We ran PBEsol+D3(BJ) on Ga2AlAs3 [P3m1] (+3% biaxial strain in the (0001) plane) and found that its volume is 23 Å³/atom.
When TaNbVC2 [R3m] (uniaxial strain ∥ [0001]: +0.75%) is calculated with r2SCAN, the volume is 12 Å³/atom.
When rock-salt CdTe [Fm-3m] is calculated with PBE+SOC, the volume is 28 Å³/atom. Experiment gives CdTe (F-43m) a volume of 34.01 Å³/atom (diffraction).
When MgCdAl4O8 [F-43m] (+3% (001) biaxial strain) is calculated with SevenNet-0 (machine-learned potential), the volume is 11 Å³/atom.
When Bi2Al4O9 [Pbam] (+2% biaxial strain in the (001) plane) is calculated with PET-MAD-S 1.6 (machine-learned potential), the volume is 12 Å³/atom. Experiment gives unstrained Bi2Al4O9 (Pbam) a volume of 11.91 Å³/atom (diffraction).
We ran AM05 on Ta2NbCN2 [Amm2] and found that its volume is 11 Å³/atom.
We ran RPBE+D3 on GeSi3O8 [Immm] (+2.25% biaxial strain in the (001) plane) and found that its volume is 9 Å³/atom.
We ran CHGNet 0.3.0+D3(BJ) (machine-learned potential) on H2Sb2HfO6 [P-3m1] (at 3 GPa) and found that its volume is 13 Å³/atom.
We ran PBEsol on ordered Mg0.5Zn0.5Se [Pmn2_1] and found that its volume is 24 Å³/atom.
When Ta5Ge3 [I4/mcm] (+1.2% (001) biaxial strain) is calculated with PET-MAD-S 1.6 (machine-learned potential), the volume is 17 Å³/atom.
We ran PBE on AlTaO4 [I-4m2] (-2% (001) biaxial strain) and found that its volume is 12 Å³/atom. When unstrained AlTaO4 (C2/m) is measured, the volume is 11.73 Å³/atom (diffraction).
When Co3Pd2Ni2 [R3m] (+0.8% (0001) biaxial strain) is calculated with PBE, the volume is 13 Å³/atom.
We ran r²SCAN+D3(BJ) on WMoSe3Te [P3m1] (-2.4% (0001) biaxial strain) and found that its volume is 21 Å³/atom.
We ran PBE+D3(BJ) on AgGaSSe [P-6m2] and found that its volume is 24 Å³/atom.
We ran r2SCAN on ordered Ge0.5Si2.5N4 [Pm] (uniaxial strain ∥ [010]: -1%) and found that its volume is 11 Å³/atom.
We ran PET-OMat-S (machine-learned potential) on AuBiSe2 [P3m1] (at 8 GPa) and found that its volume is 23 Å³/atom.